ordered CdS$_{0.25}$Se$_{0.75}$ [Pmm2] by DFT (PBEsol) -> electron effective mass 0.06 m_e
IrNi$_3$Ti$_4$ [R$\bar{3}$m], +1.6% biaxial strain in the (0001) plane, other dimensions held by SOGGA -> density of states within about 0.2 eV of the Fermi level 1.269 states/eV per atom, energy relative to the unstrained cell 8.078 meV/atom, mean in-plane stress, positive in tension 6.418 GPa
Ru4FeGa5 [P4/mmm] by DFT (r2SCAN) -> formation energy -0.27 eV/atom
LiNOZr [Pmmn] by DFT (r2SCAN) -> calculated band gap 2.14 eV
Co$_5$Fe$_3$ [Cmmm] by DFT-LDA -> magnetocrystalline anisotropy per volume (positive for an easy axis) 0.066 MJ/m³, orbital moment of the most magnetic element 0.055 μB, Poisson's ratio (Hill average) 0.359, longitudinal speed of sound in a polycrystal 6.265 km/s, transverse speed of sound in a polycrystal 2.936 km/s, elastic Debye temperature 450.2 K
fluorite-type titanium(II) hydride by LAK -> volume 7.3 Å³/atom [measured: volume 7.42 Å³/atom (diffraction)]
Cr2Pd3Pt3 [Fmmm] by DFT (r2SCAN) (remark: not the ground state) -> density 14.14 g/cm³, mean distance to the nearest neighbour 2.748 Å, lattice constant a 7.771 Å, lattice constant b 7.773 Å, lattice constant c 7.844 Å, mean distance from the Cr site to its 12 nearest neighbours 2.756 Å
ordered Cd$_{0.875}$Zn$_{0.125}$Se$_{0.125}$Te$_{0.875}$ [R3m] by SevenNet-0 (machine-learned potential) -> volume 34.7 Å³/atom
Hf$_3$Nb$_3$Pt$_2$ [Pmm2], -4.5% uniaxial strain along [010] by rev-vdW-DF2 -> density of states within about 0.2 eV of the Fermi level 0.644 states/eV per atom
CoRh$_5$ [P4/mmm] by DFT (PBEsol) -> magnetic moment 0.00 μB/atom
ordered Sr$_{0.5}$Ca$_{1.5}$Si$_{0.5}$Ge$_{0.5}$ [P1] by DFT (r2SCAN) -> density 2.928 g/cm³, mean distance to the nearest neighbour 3.059 Å, lattice constant a 9.291 Å, lattice constant b 9.291 Å, lattice constant c 10.30 Å
ordered Hf$_{0.5}$Zr$_{0.5}$I$_2$Cl [C2], +2% biaxial strain in the (001) plane by rev-vdW-DF2 -> reflectance at 589 nm 14.10 %, refractive index at 589 nm 2.200, extinction coefficient at 589 nm 0.070, refractive index at 193 nm 2.212, extinction coefficient at 193 nm 1.191
Cd$_2$Ga$_2$Y [I4/mmm] by DFT (r2SCAN) -> volume 21.7 Å³/atom
C$_4$H$_{16}$Cl$_6$N$_2$Pt [Immm], -1.6% uniaxial strain along [100] by WC (remark: doubtful) -> hole mass (harmonic mean over directions) 4.751 m_e
Ag$_2$BiO$_4$Sb [C2] by RS-DDH -> calculated smallest direct gap 2.321 eV
IrMnRhV [Pmmm] by DFT (PBEsol) (remark: doubtful) -> density of states within about 0.2 eV of the Fermi level 0.833 states/eV per atom, mean Fermi velocity 4.171 10⁵ m/s, spin polarisation near the Fermi level -32.39 %, shear modulus (Hill average) 152.0 GPa, Young's modulus (Hill average) 382.5 GPa, largest spin moment on one atom 2.168 μB
SSe$_5$Sn$_2$Ta [P3m1] by HSE06+D3(BJ) (remark: doubtful: it includes the strain energy of another functional's geometry) -> formation energy -0.55 eV/atom
Ir$_2$MnNiTa$_2$Zn$_2$ [P$\bar{4}$m2] by DFT (PBEsol) -> density 14.85 g/cm³, mean distance to the nearest neighbour 2.608 Å, lattice constant a 4.254 Å, lattice constant c 6.121 Å, mean distance from the Mn site to its 12 nearest neighbours 2.745 Å
Hg2Cd2S2TeSe [P1] by DFT (PBEsol) -> volume 28.2 Å³/atom
Bi2S3 [P-421c] by hybrid DFT (HSE06) -> calculated band gap 1.97 eV [measured: Bi2S3 (Pnma): band gap 1.3 eV (direct)]
CdMg3Zn4Se8 [P3m1] by PET-OMAD-S (machine-learned potential) -> volume 24.4 Å³/atom
CrCsP$_2$S$_7$ [C2] by DFT (PBEsol) -> shear modulus (Hill average) 7.03 GPa, Young's modulus (Hill average) 18.30 GPa, largest spin moment on one atom 2.654 μB, Poisson's ratio (Hill average) 0.301, longitudinal speed of sound in a polycrystal 2.952 km/s, transverse speed of sound in a polycrystal 1.575 km/s
Ag (metallic silver) [Fm$\bar{3}$m] by DFT (PBEsol) -> bulk modulus 119 GPa [measured: bulk modulus 101 GPa]
FeRe$_7$ [Fm$\bar{3}$m] by MACE-MPA-0 (machine-learned potential) (remark: without LO-TO splitting) -> highest zone-center phonon 126 cm-1